Computed values

EAM (force field) gives monoclinic FeCu2 (space group P21/m) ([100]–[010] shear strain: +1.5%) (remark: not the ground state) an E_strained − E_unstrained of 0.535 meV atom⁻¹ and a τ_shear of 0.961 GPa.

WC predicts that tetragonal AgAuCdSiSe4 (space group I-4) has an average volume per atom of 25 A^3/atom.

MN15-L gives cubic lead titanate (space group Pm-3m) a calculated electronic band gap of 2.2 eV.

HSE06 predicts that monoclinic Ti2Nb6C4AsP3 (space group Cm) (remark: doubtful: it includes the strain energy of another functional's geometry) has a formation energy of -1.0 eV atom⁻¹.

r2SCAN+SOC predicts that monoclinic SrAg2Se2 (space group C2/c) has a calculated lowest direct band-gap energy E_dir of 1.125 eV.

r²SCAN predicts that RuFeP4 (space group P2/m) (+1% biaxial strain in the (001) plane) has an E_strained − E_unstrained of 3.784 meV atom⁻¹ and a mean in-plane stress σ∥ (positive = tensile) of 4.558 GPa.

r²SCAN predicts that rhombohedral magnesium cyanamide (space group R-3m) (uniaxially strained by -2% along [0001]) has a calculated electronic band gap of 4.5 eV.

MACE-MPA-0 (machine-learned potential) predicts that rhombohedral Ga4Al3NSb6 (space group R3m) has an average volume per atom of 27 A^3/atom.

LDA predicts that monoclinic Cr3W2 (space group C2/m) has a N(E) within ~0.2 eV of EF of 0.676 states/eV per atom.

MACE-MPA-0 (machine-learned potential) gives Ta3W2Ni (space group Cmmm) an average volume per atom of 16 A^3/atom.

GGA-PBEsol predicts that BaCa5O6 (space group C2/m) (-1.5% biaxial strain in the (001) plane) (remark: doubtful) has an average electron effective mass of 0.53 m₀.

Measurements on MgSiO3 (Pbca) find a volume of 10.42 Å³/atom (diffraction). PET-OMat-S (machine-learned potential) gives post-perovskite magnesium metasilicate an average volume per atom of 8 A^3/atom.

r²SCAN gives YPt4Ag (space group F-43m) (on the lattice of CaPt4Ag) a N(E) within ~0.2 eV of EF of 0.677 states/eV per atom.

GGA-PBEsol predicts that tetragonal Mn2PtIn3 (space group P4/mmm) has a N(E) within ~0.2 eV of EF of 0.608 states/eV per atom, a spin polarisation near the Fermi level of -0.68 % and a max. atomic spin moment ms of 2.919 μB.

GGA-PBEsol gives tetragonal LiBa2PtO6 (space group P4/mmm) a formation energy of -1.5 eV atom⁻¹.

HSE06 predicts that rhombohedral Bi3SbTe6 (space group R3m) has a calculated lowest direct band-gap energy E_dir of 0.715 eV.

GGA-PBEsol predicts that Zr2Ta5 (space group I4/mmm) has an average volume per atom of 19 A^3/atom.

BLYP predicts that tetragonal Fe5Co3 (space group I4/mmm) has a total magnetic moment per atom of 2.3 μB per atom.

PET-OMAD-S (machine-learned potential) predicts that Ru3Ir (space group P3m1) (-1.2% biaxial strain in the (0001) plane) has an E_strained − E_unstrained of 8.492 meV atom⁻¹ and a mean in-plane stress σ∥ (positive = tensile) of -8.547 GPa.

PET-OMat-S (machine-learned potential) gives tetragonal Ta3Ru4Ti (space group I4/mmm) a G_Hill of 74.39 GPa, a modulus of elasticity (Hill average) of 202.0 GPa, a C11 of 340.2 GPa, a C12 of 195.5 GPa, a C13 of 191.8 GPa and a C33 of 297.1 GPa.

r2SCAN+rVV10 predicts that triclinic C4H15B11Br6Si (space group P-1) has a calculated electronic band gap of 4.1 eV.

GGA-PBEsol gives cubic Sn3HgS4 (space group P-43m) an average volume per atom of 31 A^3/atom.

LDA predicts that triclinic C18H15IF3NO (space group P1) has an average volume per atom of 10 A^3/atom.

HSE06 predicts that delafossite YCuO2 (space group R-3m) (ε_biax = -1.2% in the (10-10) plane) has an average volume per atom of 15 A^3/atom.

r²SCAN predicts that CuNi2Se4 (space group C2/m) (on the lattice of CuFe2Se4) has an average nearest-neighbor distance ⟨dNN⟩ of 2.445 angstrom and an avg. NN distance at the Ni site (6 neighbors) of 2.439 angstrom.

optB86b-vdW+SOC predicts that orthorhombic CaCu3O4 (space group Cmmm) has a calculated electronic band gap of 0.0 eV.

r²SCAN predicts that rhombohedral CdZn3O4 (space group R-3m) (ε_biax = +1% in the (0001) plane) has a strong optical absorption onset E_onset at 10 μm⁻¹ of 2.906 eV, a reflectivity at 589 nm of 17.98 %, a refractive index at a wavelength of 589 nm of 2.468, an extinction coefficient at 589 nm of 0.095, a refractive index at a wavelength of 193 nm of 2.060 and an extinction coefficient at 193 nm of 0.827.

GGA-PBEsol gives tetragonal La2Y2Ge2O (space group I4/mmm) a lattice parameter a of 4.526 angstrom, a lattice parameter c of 16.12 angstrom, a calculated density of 6.205 g/cm³ and an average nearest-neighbor distance ⟨dNN⟩ of 2.657 angstrom.

GGA-PBEsol gives orthorhombic Zr3NiGe2Si2 (space group Pmm2) (pressure: 5 GPa) a N(E) within ~0.2 eV of EF of 0.384 states/eV per atom.

GLLB-SC predicts that IrBiSe (space group P213) (+1.6% uniaxial strain along [111], other dimensions held) has an orientationally averaged effective hole mass (harmonic average) of 0.304 m₀.

r²SCAN predicts that PbCd2Se3 (space group C2/c) has an average volume per atom of 25 A^3/atom.

HSEsol predicts that orthorhombic BaEuAg2Cu2Ge4 (space group C222) has a total magnetic moment per atom of 0.7 μB per atom.